Crystal & Space group & System & expt. & Method & Remark & Result \\
\hline
MgSiO$_3$ & C2/m & - & MgSiO3 (perovskite, Pnma): bulk modulus 258 GPa (powder, static compression XRD) & rigid-ion Morse (force field) & - & bulk modulus B$_0$ 145 GPa \\
SnInCuGeO$_6$ & R3 & - & - & MACE-MPA-0 (machine-learned potential) & - & ΔE$_f$ -1.47 eV per atom \\
NiCo$_2$V$_3$Si$_3$ & P3m1 & Zn on the Ni site, site fraction 1/4 & - & GGA-PBE & - & substitutional energy 2.16 eV \\
VTa$_3$ & P2/m & neutral Ta monovacancy (14-fold site), biaxially strained by -0.8% in the (001) plane ({211} in cubic notation), cell of 32 atoms, tantalum-rich conditions & - & GGA-PBEsol & - & E$_{form}$ 2.63 eV \\
PdBaNaH$_3$ & P6$_3$/mmc & Li on the Na site, site fraction 1/6 & - & GGA-PBE & - & substitutional energy -0.24 eV \\
TiSb$_2$ & I4/mcm & (1 0 1) surface, 4.3 Å thick & - & GGA-PBEsol & - & surface energy per unit area 1.09 J/m^2 \\
Ti$_2$CdZnO$_6$ & R3 & neutral Zn monovacancy, 40-atom supercell, referenced to the pure elements & - & LDA & doubtful: it includes the strain energy of another functional's geometry & E$_{form}$ 6.38 eV \\
SnSiO$_4$ & Cmmm & - & - & GGA-PBEsol & - & volume per atom 10.0 Å3/atom \\
AlSc$_4$N$_5$ & C2/m & - & - & r²SCAN & - & ΔE$_f$ -1.97 eV per atom \\
BiAgAsI & R3m & (11$\bar{2}$0) surface, 12.5 Å thick & - & GGA-PBEsol & doubtful: it includes the strain energy of another functional's geometry & surface energy per unit area 0.21 J/m^2 \\
Co$_3$LiNa$_2$O$_6$ & C2/m & (1 0 0) surface, 12.6 Å thick & - & LDA+U & - & VBM depth below vacuum 4.16 eV \\
HgRbF$_3$ & Pm$\bar{3}$m & - & volume 17.86 Å³/atom (diffraction) & RPBE & - & volume per atom 20.2 Å3/atom \\
TiZrPb$_2$O$_6$ & I4mm & - & - & GGA-PBEsol & - & volume per atom 13.3 Å3/atom \\
Ga$_3$Ni$_2$ & P$\bar{3}$m1 & (0001) surface, 14.8 Å thick & - & GGA-PBE & - & N(E) within ~0.2 eV of E$_F$ 0.280 states/eV per atom \\
Fe3W & Fm-3m & - & - & EAM (force field) & - & volume per atom 12.3 Å3/atom \\
AlInPAs & P3m1 & neutral P monovacancy, 36 atoms/cell & - & GGA-PBE & doubtful & M$_{tot}$ per cell 0.250 Bohr magnetons; maximum atom-resolved spin moment 0.056 Bohr magnetons \\
Hg$_4$CdS$_5$ & Imm2 & - & - & r²SCAN & - & lattice parameter along the a axis 4.195 angstrom; cell parameter along the b axis 20.95 angstrom; cell parameter along the c axis 5.921 angstrom; calculated density 6.860 g/cc; average nearest-neighbor distance 2.561 angstrom; min. internuclear distance 2.548 angstrom \\
In$_2$TeSe & R3m & - & - & MACE-MPA-0+D3(BJ) (machine-learned potential) & - & second-order elastic constant C$_{44}$ 9.84 GPa \\
Sc$_2$Ge$_2$S$_5$ & P$\bar{3}$m1 & - & - & LDA & - & electron effective mass m* 0.35 m₀ \\
WMoO6 & Pmn21 & - & - & HSE06@PBE & - & calculated band gap 2.84 eV \\
B1 BaS & - & (1 1 0) surface, 9.1 Å thick & BaS (cubic, Fm-3m): ionisation energy 4.9 eV (298 K, photoelectric threshold) & r²SCAN & - & VBM depth below vacuum 4.06 eV \\
cubic spinel In$_2$ZnO$_4$ & - & - & - & LDA & - & ΔE$_f$ -1.74 eV per atom \\
Sb2SeTe2 & R3m & sheet, 2 layers & - & PBE+D3(BJ) & doubtful & VBM depth below vacuum 5.24 eV \\
NiFe & R-3m & (11-20) surface, 7.4 Å film & - & GGA-PBEsol & - & average nearest-neighbor distance 2.391 angstrom; extent of the slab's atomic coordinates along the surface normal 6.109 angstrom; min. internuclear distance 2.373 angstrom \\
HfTi2Fe & P4/mmm & (110) surface, 4.2 Å film & - & LDA & doubtful & N(E) within ~0.2 eV of E$_F$ 1.316 states/eV per atom \\
NiSi & - & (001) film, about 9 Å thick, with Ir for the outermost Ni & - & r²SCAN & - & N(E) within ~0.2 eV of E$_F$ 0.393 states/eV per atom \\
CdPb$_3$Te$_4$ & R$\bar{3}$m & (11$\bar{2}$0) surface, 11.2 Å thick & - & GGA-PBE & doubtful: it includes the strain energy of another functional's geometry & surface energy per unit area 0.28 J/m^2 \\
B2 FeRh & Pm-3m & (110) surface, 8.4 Å film & - & GGA-PBEsol & - & surface energy per unit area 2.26 J/m^2 \\
hexagonal-diamond Ge & P63/mmc & (11-20) surface, 16.2 Å film, hydrogen-capped & - & GGA-PBE & - & electron affinity 3.72 eV \\
VTaP$_2$ & Imm2 & - & - & PET-OMat-S (machine-learned potential) & - & Voigt–Reuss–Hill shear modulus 106.6 GPa; VRH Young's modulus 266.4 GPa; VRH Poisson's ratio 0.250; polycrystalline longitudinal elastic wave velocity v$_l$ 6.204 km s⁻¹; aggregate shear-wave velocity V$_S$ 3.583 km s⁻¹; θ$_D$ from the mean sound velocity 483.6 K \\
SnPtSe4 & C2/m & - & - & vdW-DF & - & volume per atom 27.8 Å3/atom \\
Al$_2$CuAg & Pmmm & (1 1 0) surface, 10.2 Å thick & - & GGA-PBEsol & - & N(E) within ~0.2 eV of E$_F$ 0.374 states/eV per atom \\